First-principles data

With DFT-LDA, we obtain for orthorhombic GeS₂ (Fdd2, no. 43) a mean atomic volume of 23.9 A^3/atom. In the lab, it shows a volume of 24.82 Å³/atom (diffraction).
With r2SCAN meta-GGA, we obtain for CrF₂ (P2₁/c, no. 14) a mean atomic volume of 13.0 A^3/atom. As measured, it has a volume of 12.96 Å³/atom (diffraction).
With r2SCAN+rVV10, we obtain for Pb₂NbO₂(SeO₃)₂Cl (P2₁, no. 4) a mean atomic volume of 16.2 A^3/atom. In the lab, it shows a volume of 16.40 Å³/atom (293 K, diffraction).
With r2SCANh, we obtain for KEuSiS4 (P21) a mean atomic volume of 25.7 A^3/atom. When it is measured, the volume is 24.64 Å³/atom (170 K, diffraction).
With r2SCAN meta-GGA, we obtain for LuCoC2 (Amm2) a mean atomic volume of 11.3 A^3/atom.
With r2SCAN0, we obtain for Sn2P2S6 (Pc) (remark: it relaxed far from the starting structure) a mean atomic volume of 25.0 A^3/atom. Measurements on it find a volume of 22.86 Å³/atom (diffraction).
With MS2, we obtain for rhombohedral B₄C (R-3m, no. 166) a mean atomic volume of 7.3 A^3/atom.
With LAK, we obtain for wolframite-type MnWO₄ a mean atomic volume of 11.7 A^3/atom. When it is measured, the volume is 11.53 Å³/atom (diffraction).
With DFT (PBE), we obtain for sphalerite-type CdSe a mean atomic volume of 29.7 A^3/atom. In the lab, CdSe (P63mc) shows a volume of 28.05 Å³/atom (diffraction).
Calculations on In(OH)₃ (R-3, no. 148) with r2SCANh yield a mean atomic volume of 9.0 A^3/atom.
Calculations on Cs₂Hg₃S₄ (Ibam, no. 72) with vdW-DF2 yield a mean atomic volume of 33.3 A^3/atom. In the lab, it shows a volume of 29.19 Å³/atom (293 K, diffraction).
With revTPSS, we obtain for AlB2-type YSi₂ a mean atomic volume of 18.7 A^3/atom. Measurements on YSi2 (P6/mmm) find a volume of 17.71 Å³/atom (diffraction).
With r2SCAN meta-GGA, we obtain for Fe₂As (P4/nmm, no. 129) a mean atomic volume of 14.0 A^3/atom. In the lab, it shows a volume of 13.10 Å³/atom (diffraction).
Calculations on YAB (YAl₃(BO₃)₄) with revPBE+D3 yield a mean atomic volume of 9.1 A^3/atom. In experiments on YAl3(BO3)4 (R32), the volume is 9.03 Å³/atom (diffraction).
With HSE06+D3, we obtain for AlB2-type MgB₂ a mean atomic volume of 9.2 A^3/atom. When it is measured, the volume is 9.68 Å³/atom (diffraction).
Calculations on WOCl₄ (I4, no. 79) with r2SCANh yield a mean atomic volume of 25.4 A^3/atom. When it is measured, the volume is 23.94 Å³/atom (diffraction).
With rev-vdW-DF2, we obtain for AlVTe₂O₈ (P2₁/c, no. 14) a mean atomic volume of 12.9 A^3/atom. As measured, it has a volume of 13.05 Å³/atom (298 K, diffraction).
With B3LYP, we obtain for rutile-type ZnF₂ a mean atomic volume of 12.0 A^3/atom. In experiments on it, the volume is 11.56 Å³/atom (293 K, diffraction).
With optB86b-vdW, we obtain for B2 ZrCo (Pm-3m, no. 221) a mean atomic volume of 15.8 A^3/atom. In experiments on ZrCo (Pm-3m), the volume is 16.09 Å³/atom (diffraction).
Calculations on Li2Pd3B (P4332) with r2SCAN+D4 yield a mean atomic volume of 12.8 A^3/atom. In experiments on it, the volume is 12.83 Å³/atom (diffraction).
Calculations on cubic NiSe₂ with PBE0 yield a mean atomic volume of 18.8 A^3/atom. Experiment gives it a volume of 17.65 Å³/atom (diffraction).
With HSE06+D3, we obtain for ZrSi₂ (Cmcm, no. 63) a mean atomic volume of 15.8 A^3/atom. In experiments on it, the volume is 16.79 Å³/atom (diffraction).
With RPBE, we obtain for KYbSiS₄ (P2₁, no. 4) a mean atomic volume of 27.5 A^3/atom. When it is measured, the volume is 24.10 Å³/atom (298 K, diffraction).
Calculations on Tl₂Cd₂(SO₄)₃ (P2₁3, no. 198) with DFT (PBE) yield a mean atomic volume of 15.7 A^3/atom. Experimentally, it has a volume of 14.69 Å³/atom (diffraction).